Computed values

HSE06@PBE predicts that In2Ga3AsN4 [P1] (+2.4% uniaxial strain along [001], other dimensions held) has a calculated min. direct gap of 1.013 eV. r2SCAN+rVV10 gives ordered Hf₀.₇₅Zr₀.₂₅O₂ [Cmmm] a calculated min. direct gap of 4.027 eV. HSEsol gives ordered Ge₀.₇₅Si₀.₂₅ [R3m] (+2.4% equibiaxial strain in (112̄0), other strain components zero) (remark: doubtful: the step to a band edge, which was taken from another method's bands, may not hold here) a calculated min. direct gap of 0.648 eV. PBE0@PBE predicts that PbSnO₂ [Pma2] has a calculated min. direct gap of 3.366 eV. HSE06@PBE gives ilmenite-type NaNbO₃ [R3̄] a calculated min. direct gap of 6.133 eV. Experiment gives NaNbO3 (Pbcm) a smallest direct gap of 4.45 eV (295 K, spectroscopic ellipsometry). GW (G₀W₀@PBE) gives B20 FeSi (remark: doubtful: the step to a band edge, which was taken from another method's bands, may not hold here) a calculated min. direct gap of 0.211 eV. Experiment gives it a smallest direct gap of 0.07 eV (cubic FeSi (B20), single crystal, 7 K, spectroscopic ellipsometry). HSE06@PBE predicts that pyrite-type MgTe₂ (+3% equibiaxial strain in (111), other strain components zero) has a calculated min. direct gap of 1.853 eV. revPBE+D3 gives ZnSnF₆ [Pm] a calculated min. direct gap of 1.632 eV. DFT-HSE06 gives Mg₃P₂ [P3̄m1] a calculated min. direct gap of 2.649 eV. In experiments on Mg3P2 (Ia-3), the band gap is 1.6 eV (approximate value). rSCAN predicts that AgAlSeTe [Cc] (-3.6% biaxial strain in the (001) plane, other dimensions held) has a calculated min. direct gap of 1.748 eV. HSE06@PBE gives ordered In₀.₅Ga₀.₅N [Cm] (biaxially strained by +2.4% in the (010) plane) a calculated min. direct gap of 1.185 eV. In experiments on In0.5Ga0.5N (alloy, wurtzite, P63mc), the band gap is 1.75 eV (film, 295 K, optical absorption). PBE0@PBE predicts that Sr2LaNbO6 [Pmm2] has a calculated min. direct gap of 5.055 eV.